DFT results

Formula, Symmetry, System, Functional, Remark, Result, observed
CaScZn4, F-43m, "substitutional Lu impurity at the Sc site, sublattice concentration 1/4", PBEsol, -, substitution energy 0.03 eV, -
BaScCuTe2Se, Cmc2_1, -, HSE06, -, computed band gap 1.01 eV, -
Sn4As3S, Cmmm, "neutral Sn-on-As antisite (site 1 of 2), periodic cell with 32 atoms", r²SCAN, -, density of states within about 0.4 eV of the Fermi level 0.396 states/eV per atom, -
Mo2V2S3Te5, P3m1, "neutral vanadium-on-Te antisite (site 5 of 5), 36-site supercell, all Δμ = 0 relative to the elemental phases", SOGGA, doubtful: it includes the strain energy of another functional's geometry, defect formation energy 2.06 eV, -
K2TlGaF6, R-3, "substitutional Br impurity at the F site, sublattice concentration 1/18", SevenNet-l3i5 (machine-learned potential), -, substitution energy 2.48 eV, -
CdCo2F6, P-31m, -, r²SCAN+rVV10, -, largest spin moment on one atom 2.700 μB, -
Y3RhAl3Ge2, P-62m, -, r²SCAN+rVV10, -, density of states within about 0.4 eV of the Fermi level 0.279 states/eV per atom, -
Ti2TaB6, P-31m, "neutral Ti monovacancy, 54-site supercell, all Δμ = 0 relative to the elemental phases", PET-OMat-S (machine-learned potential), -, defect formation energy 4.09 eV, -
Sc4RhPd2In, R-3m, "neutral Pd-on-In antisite, periodic cell with 32 atoms", optB88-vdW, -, density of states within about 0.4 eV of the Fermi level 0.689 states/eV per atom, -
Ti5In2Sn(100) slab, I4/mmm, thickness t = 8.3 Å, LDA, -, density of states within about 0.2 eV of the Fermi level 1.241 states/eV per atom, -
Hf5MnSb2, I4/mcm, -, SevenNet-l3i5 (machine-learned potential), -, volume 20.9 Å³ per atom, -
Hg2GeTe4, I-4, -, HSE06, -, computed widest gap near the Fermi level 0.876 eV; computed gap between filled and empty levels 0.876 eV, "band gap = 0.4 eV (polycrystal, Goldsmid-Sharp estimate from the measured Seebeck maximum)"
MgO, Fm-3m, "Pt substituting for Mg, 1 in 27", DD-r²SCANH, -, computed widest gap near the Fermi level 5.441 eV; computed gap between filled and empty levels 5.441 eV; net spin moment of the cell 2 μB; largest spin moment on one atom 1.387 μB, "undoped MgO (rock salt, Fm-3m): band gap = 7.7 eV"
germanium disulfide (GeS2), Fdd2, "substitutional Si impurity at the Ge site (site 1 of 2), sublattice concentration 1/12", r²SCAN, -, substitution energy -1.02 eV, -
ScCu2Al3, P6/mmm, -, PET-OMat-S (machine-learned potential), -, energy of formation -0.33 eV per atom, -
Ge3N4, P31c, "B substituting for Ge (site 2 of 2), 1 in 12", r²SCAN, -, lattice constant a 8.099 Å; lattice constant c 5.843 Å; mean distance from the doped site to its 4 nearest neighbours 1.609 Å; change in volume per atom -4.011 %, -
Mg2Sc3GaO8, Cm, "neutral Mg monovacancy (site 2 of 2), periodic cell with 28 atoms", PBEsol, -, net spin moment of the cell 2 μB; largest spin moment on one atom 0.454 μB, -
MnFe2Si, Fm-3m, "In substituting for Fe, 25% In", LDA, -, density of states within about 0.4 eV of the Fermi level 1.098 states/eV per atom; spin polarisation near the Fermi level 14.30 %; net spin moment of the cell 5.466 μB; largest spin moment on one atom 2.432 μB, -
Sc2C, R-3m, -, LDA, -, density of states within about 0.2 eV of the Fermi level 0.886 states/eV per atom; mean Fermi velocity 1.796 10⁵ m/s, -
beta-GaSe, P63/mmc, "Ti substituting for Ga, 1 in 16", r²SCAN+D3(BJ), -, computed widest gap near the Fermi level 0.434 eV; computed gap between filled and empty levels 0.000 eV, undoped GaSe (P63/mmc): band gap = 2.0 eV
Co2HfSi2, I4/mmm, "substitutional Ti impurity at the Hf site, sublattice concentration 1/5", PBEsol, -, density of states within about 0.4 eV of the Fermi level 0.564 states/eV per atom, -
Y6LaSbO12, R-3, -, r²SCAN, -, hole mass (harmonic mean over directions) 1.910 m_e, -
lead diselenide (PbSe2), I4/mcm, "substitutional Be impurity at the Pb site, sublattice concentration 1/8", HSE06, -, computed widest gap near the Fermi level 0.491 eV; computed gap between filled and empty levels 0.491 eV, -
YAu2Al2(100) slab, I4/mmm, thickness t = 10.2 Å, rVV10, doubtful: it includes the strain energy of another functional's geometry, surface energy 1.35 J/m², -
BiSb2Te4, R-3m, "neutral Sb-on-Te antisite (3-fold site), 28-atom cell", r²SCAN+D3(BJ), -, mean outward shift of the defect site's first shell of neighbours -0.126 Å; largest shift of a host atom 0.134 Å, -
Ca3Pt2In3, P-62m, -, PBEsol, -, volume 23.8 Å³ per atom, -
ordered Ta0.5Nb0.5V5, C2/m, -, PBEsol, -, volume 13.8 Å³ per atom, -
ScCu2Si(001) slab, Cmcm, thickness t = 6.3 Å, PBEsol, -, surface energy 1.96 J/m², -
YMnAlS4, Imma, "neutral Al vacancy, 28-atom cell", PBEsol, not the ground state, density of states within about 0.4 eV of the Fermi level 0.251 states/eV per atom; spin polarisation near the Fermi level 76.16 %; net spin moment of the cell 16.95 μB; largest spin moment on one atom 3.721 μB, -
RbNaPb2As2(11-20) slab, P3m1, thickness t = 6.4 Å, HSE06, -, electron affinity 2.97 eV, -
rutile germanium dioxide(100) slab, P4_2/mnm, thickness t = 6.6 Å, LDA, -, ionization potential 8.75 eV, -
Hf2PtS6, P-3m1, "neutral Hf-on-Pt antisite, 36-site supercell, all Δμ = 0 relative to the elemental phases", OFR2, doubtful: it includes the strain energy of another functional's geometry, defect formation energy -2.85 eV, -